Calculated properties

Compound; Space group; Case; Functional; Remark; Result; experiment
orthorhombic MgCd2S2Se (100) surface; Imm2, orthorhombic; 10.4 Å thick; mTASK; -; EA 2.65 eV; -
trigonal RbPbTlBr6; P312, trigonal; -; HSE06; -; volume 41.5 A^3/atom; -
rhombohedral ordered Ga0.25Al0.75As; R3m, rhombohedral; neutral Al vacancy defect (site 2 of 6), 48-atom simulation cell, with respect to the elemental phases; SevenNet-0 (machine-learned potential); -; ΔE_f 2.58 eV; -
Mn2Ag2AlS6; -; thin film exposing the (010) face, slab thickness of about 10 Å, indexed in the ordered cell, S atoms nearest the surface replaced with Se; PBEsol; -; IP 5.38 eV; -
orthorhombic In6NP5; Pmm2, orthorhombic; Fe on the In site (site 4 of 4), 1-in-12 replacement; r2SCAN; -; substitution energy E_sub 1.16 eV; -
tetragonal YbCuAs2; P4/nmm, tetragonal; Sn on the As site (8-fold site), 1-in-16 replacement; AM05; -; DOS near E_F (about ±0.4 eV) 0.251 states/eV per atom; -
triclinic Sn5Ge3Si6; P1, triclinic; neutral Si vacancy defect (next to 1 Ge and 3 Si), 28-atom simulation cell, with respect to the elemental phases; r2SCAN; -; ΔE_f 2.16 eV; -
PbHfO3; C2/m; (110) surface, 14.9 Å film; BEEF-vdW; -; theoretical minimum vertical band gap 2.865 eV; bulk PbHfO3 (perovskite, Pbam): band gap = 3.4 eV (optical measurement)
tetragonal Y2Ni3AlSi4; P-4m2, tetragonal; neutral Si vacancy defect (site 1 of 3), 30-atom simulation cell, with respect to the elemental phases; PBEsol; -; ΔE_f 2.57 eV; -
tetragonal Hf2IrSi2 (100) surface; P4/mbm, tetragonal; 9.3 Å thick; LDA; -; WF 4.22 eV; -
monoclinic MgZr4Se8; C2/m, monoclinic; I on the Se site (site 1 of 3), 1-in-16 replacement; vdW-DF-C09; -; DOS near E_F (about ±0.4 eV) 0.412 states/eV per atom; -
trigonal MoN; P31c, trigonal; As on the Mo site (site 1 of 2), 1-in-24 replacement; r2SCAN; -; "a-axis length 5.743 Å; unit-cell parameter c 5.672 Å; average bond length at the dopant site (6 nearest neighbors) 2.252 Å; atomic volume change ΔΩ/Ω_0 0.860 %"; -
tetragonal MgLaSi2 (110) surface; I41/amd, tetragonal; 6.0 Å thick; MACE-MPA-0 (machine-learned potential); -; surface formation energy 1.01 J/m²; -
MgNb2Rh3; P4/mmm; -; HSE06; doubtful: it includes the strain energy of another functional's geometry; enthalpy of formation -0.59 eV per atom; -
tetragonal SrMnRhGe2 (100) surface; I-4m2, tetragonal; 6.2 Å thick; PBEsol+DMFT; -; "maximum long-time d-shell magnetic moment in the paramagnetic phase 3.448 μ_B; largest unscreened (instantaneous) d-shell local moment 3.598 μ_B"; -
Ti4CuBi2; I4/mcm; -; PBEsol; -; volume 18.9 A^3/atom; -
hexagonal Y3IrPd2Al3; P-62m, hexagonal; -; r2SCAN; -; "a-axis length 7.035 Å; unit-cell parameter c 4.132 Å; density 7.057 g cm⁻³; nearest-neighbor distance averaged over all atoms 2.752 Å; shortest interatomic distance 2.621 Å"; -
rhombohedral ordered Ba0.5Sr0.5TiO3; R3m, rhombohedral; -; HSE06; doubtful: two programs disagree under PBEsol; "VRH shear modulus G 57.01 GPa; polycrystalline Young's modulus (Hill) 148.5 GPa; Poisson's ratio (Voigt–Reuss–Hill average) 0.302; longitudinal sound velocity v_l (polycrystalline) 6.000 km s⁻¹; transverse wave speed c_T in a polycrystalline solid 3.195 km s⁻¹; θ_D from elastic constants 459.3 K"; -
tetragonal ordered Sn0.0625Ge0.0625Si0.875; I-4m2, tetragonal; neutral Si vacancy defect (next to 4 Si), 32-atom simulation cell, with respect to the elemental phases; MACE-MPA-0 (machine-learned potential); -; ΔE_f 2.46 eV; -
tetragonal ordered Ta0.5Nb0.5C (101) surface; I41/amd, tetragonal; 4.0 Å thick; optB88-vdW; -; WF 3.65 eV; -
orthorhombic Mg4YAg (001) surface; Pmma, orthorhombic; 22.9 Å thick; HSE06; doubtful: it includes the strain energy of another functional's geometry; surface formation energy 0.99 J/m²; -
Fr2RbSb; P63/mmc; (0001) surface, 12.0 Å film; HISS; -; theoretical bandgap 0.56 eV; -
monoclinic Ag8In3; C2/m, monoclinic; -; MACE-MPA-0 (machine-learned potential); -; enthalpy of formation -0.06 eV per atom; -
monoclinic MnFe2CoNi6; P21/m, monoclinic; -; HSE06; -; "DOS near E_F (about ±0.4 eV) 0.221 states/eV per atom; spin polarization near the Fermi level -11.93 %; maximum spin magnetic moment on a single atom 3.912 μ_B"; -